Computed values

Q: What does HSE give for NdNb₂Al₄ (space group I4/mmm, tetragonal)?
A: The net magnetic moment μ is 0.50 μ_B/atom.

Q: What does MACE-MPA-0 (machine-learned potential) give for Co2Zn2SnGe (space group Amm2)?
A: The volume is 16.0 A^3/atom.

Task: estimate the SevenNet-l3i5 (machine-learned potential) result for NbRu₅CoAl₅ (space group I4̄m2, tetragonal).
Answer: volume 13.9 A^3/atom

Task: estimate the AM05 result for titanium (space group R3̄m, rhombohedral) (+1.6% [11̄00] uniaxial strain, lateral dimensions fixed).
Answer: computed energy band gap 0.00 eV
Measurements on unstrained Ti (P63/mmc) find a band gap of 0 eV (a metal, no gap).

Task: estimate the r²SCAN result for Ca₂Co₂O₅ (space group P4/mmm, tetragonal) (remark: not the ground state).
Answer: volume 11.2 A^3/atom
In experiments on Ca2Co2O5 (Pbcm), the volume is 11.94 Å³/atom (100 K, diffraction).

Q: What does r²SCAN give for RhFeP₂ (space group P2₁/m, monoclinic) (remark: doubtful: it includes the strain energy of another functional's geometry)?
A: The ΔEf is -0.57 eV/atom.

Task: estimate the HSE result for Na₂PtC₆N₆ (space group P3̄1m, trigonal).
Answer: computed energy band gap 7.28 eV

Task: estimate the GGA-PBEsol result for Co3Ni (space group P-6m2) (+1% biaxial strain in the (0001) plane, other dimensions held).
Answer: mean NN distance 2.453 Å, shortest Ni nearest-neighbour distance 2.463 Å and longest Ni bond length in the first coordination shell 2.487 Å

Task: estimate the r²SCAN result for Ir₂SbAsS₂ (space group P2₁, monoclinic) (applied [100]–[010] shear of +6.75%).
Answer: me* 0.44 mₑ

Q: What does r2SCAN+D3(BJ) give for ZrSeS₄ (space group P2/m, monoclinic)?
A: The volume is 22.1 A^3/atom.

Task: estimate the GGA-PBEsol result for Ta₃Co₅ (space group Cmmm, orthorhombic).
Answer: a-axis lattice constant 6.847 Å, lattice parameter b 7.737 Å, c lattice constant 3.845 Å, ρ_calc 13.65 g/cm³ and mean NN distance 2.507 Å

Task: estimate the r²SCAN result for Sr₂Pt₄Si₃ (space group I4̄m2, tetragonal).
Answer: a-axis lattice constant 4.178 Å, c lattice constant 20.11 Å, ρ_calc 9.838 g/cm³ and mean NN distance 2.604 Å

Task: estimate the GGA-PBEsol result for CoMn (space group P3m1) (+2.4% biaxial strain in the (10-10) plane).
Answer: N(E) within ~0.2 eV of EF 1.389 states/eV per atom, avg. Fermi velocity vF 2.463 10⁵ m/s, spin polarization around the Fermi energy -5.87 %, largest local spin magnetic moment μ_spin 1.364 μB and ⟨σ∥⟩ (tension positive) 9.607 GPa

Task: estimate the r²SCAN result for BaAsO₃ (space group Fm3̄m, cubic) (remark: doubtful).
Answer: direction-averaged hole mass mh (harmonic mean) 0.626 mₑ

Task: estimate the r²SCAN result for PbCd₄Se₂Te₃ (space group I4̄m2, tetragonal).
Answer: me* 0.21 mₑ

Q: What does r2SCAN+rVV10 give for BaSrCuO₂F₂ (space group Cmcm, orthorhombic)?
A: The volume is 15.4 A^3/atom.

Task: estimate the GGA-PBEsol result for Ca₂Pd₃AgGa₄ (space group P4̄m2, tetragonal) (-1% (001) biaxial strain).
Answer: N(E) within ~0.2 eV of EF 0.475 states/eV per atom and ⟨σ∥⟩ (tension positive) -0.790 GPa

Q: What does HSE give for BaCuPS₄ (space group I4̄, tetragonal) (+4.5% (001) biaxial strain)?
A: The computed min. direct gap is 3.449 eV, the energy relative to the unstrained structure is 12.76 meV atom⁻¹ and the ⟨σ∥⟩ (tension positive) is 1.918 GPa.

Task: estimate the r²SCAN result for Ta₂Nb₂VC₅ (space group R3m, rhombohedral).
Answer: a-axis lattice constant 3.132 Å, c lattice constant 38.06 Å, ρ_calc 10.15 g/cm³, mean NN distance 2.193 Å, shortest Nb nearest-neighbour distance 2.209 Å and longest Nb bond length in the first coordination shell 2.252 Å

Task: estimate the r²SCAN result for LaPdPtGe₂ (space group F222, orthorhombic) (F222 configuration).
Answer: ΔEf -0.92 eV/atom

Task: estimate the HSE result for Sr₈SnPbO₁₂ (space group R3̄, rhombohedral) (uniaxial strain ε = +2% along [112̄0]).
Answer: computed min. direct gap 3.870 eV and optical transition energy (median) 9.877 eV

Task: estimate the GGA-PBEsol result for NiPtAuZn (space group P4/mmm) (spins ferromagnetic).
Answer: ΔEf -0.22 eV/atom

Task: estimate the DSH result for MgVI₄ (space group P2/m, monoclinic).
Answer: largest local spin magnetic moment μ_spin 2.730 μB

Q: What does r²SCAN give for Cs₂IrCl₂Br₄ (space group I4/mmm, tetragonal)?
A: The ρ_calc is 4.742 g/cm³, the mean NN distance is 2.712 Å, the a-axis lattice constant is 7.356 Å, the c lattice constant is 10.98 Å and the mean bond length between the Ir site and its 6 nearest neighbours is 2.442 Å.

Task: estimate the rVV10 result for FeOI (space group P2/c, monoclinic).
Answer: Hill shear modulus 21.80 GPa, modulus of elasticity (Hill average) 55.84 GPa, largest local spin magnetic moment μ_spin 3.426 μB and Poisson's ratio (Voigt–Reuss–Hill average) 0.281

Q: What does GGA-PBEsol give for Al₅PtNi₂ (space group I4/mmm, tetragonal)?
A: The ΔEf is -0.58 eV/atom.

Q: What does r²SCAN give for Ga₆AlAsSb₆ (space group Imm2, orthorhombic)?
A: The computed energy band gap is 0.58 eV.

Q: What does HSE06+BSE give for MgO (space group Pm-3m) (at 12 GPa)?
A: The refractive index n at 589 nm with electron-hole interaction is 1.914.
As measured, MgO (Fm-3m) at ambient pressure has a refractive index of 1.71 (at about 1-5 um).

Task: estimate the WC result for MgFeSn (space group P4/nmm) (spins up-down-up-down).
Answer: net magnetic moment μ 0.00 μ_B/atom

Q: What does optB88-vdW give for TaVSi₆C₈ (space group Pm, monoclinic) (uniaxial strain ε = +1.5% along [100])?
A: The computed energy band gap is 0.00 eV.

Task: estimate the r²SCAN result for CoSnF₆ (space group I4/m, tetragonal) (AFM, alternating (001) planes).
Answer: net magnetic moment μ 0.00 μ_B/atom

Task: estimate the r²SCAN result for MgMnSe₂ (space group P4/mmm, tetragonal) (under 5 GPa) (remark: not the ground state).
Answer: net magnetic moment μ 1.25 μ_B/atom